* Lu6HfO11 [Cmc21]: PBE0, of the electrons alone, at long wavelengths refractive index n 1.824, refractive index anisotropy (Δn) 0.044
* FeV₃O₈ [Amm2]: HSE06, on the structure from r2SCAN+U, of the electrons alone, at long wavelengths refractive index n 2.527, refractive index anisotropy (Δn) 0.259
* K₂Cr₃Hf₄Si₃O₂₄ [C2]: r2SCAN, of the electrons alone, at long wavelengths refractive index n 1.839, refractive index anisotropy (Δn) 0.044
* ordered W₀.₅Mo₀.₅S₄ [P1]: r2SCAN, of the electrons alone, at long wavelengths refractive index n 2.778, refractive index anisotropy (Δn) 1.073
* K₃Bi₃Ti₄V₂O₁₈ [P2]: HSE06, on the structure from r2SCAN, of the electrons alone, at long wavelengths refractive index n 2.141, refractive index anisotropy (Δn) 0.064
* La4InAl3N8 [P3121]: HSE06, of the electrons alone, at long wavelengths refractive index n 2.450, refractive index anisotropy (Δn) 0.030
* Zn3Ge2As4P2H4 [I-42d]: r2SCANh, of the electrons alone, at long wavelengths refractive index n 2.869, refractive index anisotropy (Δn) 0.033
* Rb₄LiSn₈TeBr₃Cl₁₆ [P1]: HSEsol, of the electrons alone, at long wavelengths refractive index n 1.977, refractive index anisotropy (Δn) 0.358
* La₁₄Ti₁₂O₄₅ [P312]: r2SCANh, of the electrons alone, at long wavelengths refractive index n 2.287, refractive index anisotropy (Δn) 0.086
* FeNbO₄ [Pmmn]: HSE06, on the structure from r2SCAN+U, of the electrons alone, at long wavelengths refractive index n 2.387, refractive index anisotropy (Δn) 0.104
* Ca7Si16O39 [R3]: PBEsol, of the electrons alone, at long wavelengths refractive index n 1.544, refractive index anisotropy (Δn) 0.057
* Al₂CrV₃O₁₂ [C2/m]: HSE06, on the structure from r2SCAN+U, of the electrons alone, at long wavelengths refractive index n 2.187, refractive index anisotropy (Δn) 0.179
* Na3LiBe2F8 [C2/c]: PBEsol, of the electrons alone, at long wavelengths refractive index n 1.378, refractive index anisotropy (Δn) 0.002
* CrNbO₄ [C2/m]: HSE06, on the structure from r2SCAN+U, of the electrons alone, at long wavelengths refractive index n 2.129, refractive index anisotropy (Δn) 0.089
* ZnTiMoO₆ [R3]: HSE06, of the electrons alone, at long wavelengths refractive index n 2.124, refractive index anisotropy (Δn) 0.367
* SrMn(CO3)2 [P-31c]: HSE06, on the structure from r2SCAN+U, of the electrons alone, at long wavelengths refractive index n 1.648, refractive index anisotropy (Δn) 0.171
* Ge15Si3Se28S8 [P222]: HSEsol, of the electrons alone, at long wavelengths refractive index n 1.893, refractive index anisotropy (Δn) 0.577
* Lu₂WO₆ [P2/c]: r2SCANh, of the electrons alone, at long wavelengths refractive index n 2.100, refractive index anisotropy (Δn) 0.094
* Ag7HgZrTa7O24 [R3]: r2SCANh, of the electrons alone, at long wavelengths refractive index n 2.314, refractive index anisotropy (Δn) 0.035
* BaPbTi₂O₆ [P6₃mc]: r2SCANh, of the electrons alone, at long wavelengths refractive index n 2.333, refractive index anisotropy (Δn) 0.110
* Ti₇Ta₄O₂₄ [Pmmm]: r2SCANh, of the electrons alone, at long wavelengths refractive index n 2.404, refractive index anisotropy (Δn) 0.131
* CaNb₂O₆ [C2/m]: r2SCAN+U, of the electrons alone, at long wavelengths refractive index n 1.990, refractive index anisotropy (Δn) 0.194; vs observed: CaNb2O6 (Pbcn): refractive index 2.1 (along b, immersion in S-Se melts)
* Lu₂W₃O₁₂ [P-42₁m]: r2SCANh, of the electrons alone, at long wavelengths refractive index n 1.752, refractive index anisotropy (Δn) 0.040
* LiAg₂SbSeS₃ [Pmn2₁]: r2SCAN, of the electrons alone, at long wavelengths refractive index n 2.561, refractive index anisotropy (Δn) 0.196
* Zn₁₀Si₉As₁₂P₄Te₄ [I-4]: r2SCANh, of the electrons alone, at long wavelengths refractive index n 3.134, refractive index anisotropy (Δn) 0.013
* GdTiMoO₆ [Pmc2₁]: PBEsol+U, on the structure from r2SCAN+U, of the electrons alone, at long wavelengths refractive index n 2.595, refractive index anisotropy (Δn) 0.392
* KBaInMoO₆ [F-43m]: r2SCAN, of the electrons alone, at long wavelengths refractive index n 2.180, refractive index anisotropy (Δn) 0.000
* Ba₃GeO [P6₃/m]: HSEsol, of the electrons alone, at long wavelengths refractive index n 3.442, refractive index anisotropy (Δn) 0.502
* ordered Mg₀.₂₅Cd₀.₇₅SiP₂ [Cc]: HSEsol, of the electrons alone, at long wavelengths refractive index n 2.941, refractive index anisotropy (Δn) 0.046